DFT results

According to PW91, Ag1 Sc1 Se2 (P4/mmm, No. 123) has a computed band gap of 0.00 eV.
According to PBEsol, Ge1 N2 O1 Si1 (Cm, No. 8) (+1.2% [001] uniaxial strain) has a computed band gap of 3.48 eV.
According to r²SCAN, Cs2AgSbCl6 double perovskite (Fm-3m, No. 225) (+2% biaxial strain in (110), no Poisson relaxation) has a computed band gap of 1.66 eV.
According to RPBE, ordered AlAs0.5Sb0.5 (R3m, No. 160) (ε_biax = +1% in the (11-20) plane) has a computed band gap of 0.33 eV.
According to HSE06, Al1 In1 P1 Sb1 (Pmm2, No. 25) has a computed band gap of 0.75 eV.
At the LDA level, Se1 Sn3 Te2 (P-3m1, No. 164) (using the Pb3SeTe2 cell parameters) shows a computed band gap of 0.00 eV.
According to GW (G0W0 from PBE), ordered Ga0.75Al0.25N (Pm, No. 6) has a computed band gap of 3.67 eV. When Ga0.75Al0.25N (alloy, P63mc) is measured, the band gap is 3.95 eV (film, 106 nm, 300 K, spectroscopic ellipsometry).
At the HSE06 level, Hf4 La2 Li1 Na1 O12 (P1, No. 1) (using the NaLiLa2Ti4O12 cell parameters) shows a computed band gap of 5.18 eV.